Benchmark for Na2SrMg(PO4)2 (P21/c)

Volume: measured: 11.61 Å³/atom (diffraction) | calculated: DFT-r2SCAN 11.56 Å³/atom